First-principles data

Ge5Si9 (R3m) (+1.5% uniaxial strain along [0001]) was studied in Tersoff (force field), where its energy relative to the unstrained cell equals 2.367 meV/atom and its uniaxial stress, positive in tension equals 2.414 GPa.
CMoN₄Nb₄ (R3m, No. 160) was studied in GGA-PBE, where its volume equals 10.8 Å³/atom.
HCdOCl (P63mc) was studied in GGA-PBE, where its static dielectric constant equals 8.3.
4H-carborundum (P6₃mc, No. 186) (starting from the P63mc structure) was studied in r²SCAN, where its energy relative to the P3m1 structure equals -0.59 meV/atom.
Mg₇SeTe₆ (R-3m, No. 166) was studied in GGA-PBE, where its hole mass (harmonic mean over directions) equals 0.356 m_e.
magnesium germanium nitride (MgGeN₂) (R3m, No. 160) was studied in HSEsol, where its calculated band gap equals 1.16 eV. When MgGeN2 (Pna21) is measured, the band gap is 4.28 eV (film, optical transmittance).
Ge₃SiSn₂ (P3m1, No. 156) (+1% (0001) biaxial strain) was studied in GGA-PBEsol, where its lattice constant a equals 4.230 Å, its lattice constant c equals 10.24 Å, its density equals 5.058 g/cm³, its mean distance to the nearest neighbour equals 2.530 Å, its shortest distance from Sn to its first shell of neighbours equals 2.612 Å and its longest distance from Sn to its first shell of neighbours equals 2.653 Å.
Ni2In-type GeMnNi (-1% (0001) biaxial strain) was studied in SevenNet-l3i5 (machine-learned potential), where its volume equals 12.4 Å³/atom.
Within PBE+U, AsGdMg₃P₂ (P6₃/mmc, No. 194) is found to have a net magnetic moment of 1.00 μB/atom.
Within LDA (VWN), Co3Pd (Imm2) (spins alternating (100) planes) is found to have a density of states within about 0.4 eV of the Fermi level of 2.079 states/eV per atom and a largest spin moment on one atom of 1.524 μB.
VMnB (Fmmm) was studied in GGA-PBE (remark: doubtful: it includes the strain energy of another functional's geometry), where its formation energy equals -0.46 eV/atom.
Within r²SCAN, NiSi₄Ti₃ (Pm, No. 6) (+1.5% (001) biaxial strain) is found to have a density of states within about 0.2 eV of the Fermi level of 0.443 states/eV per atom.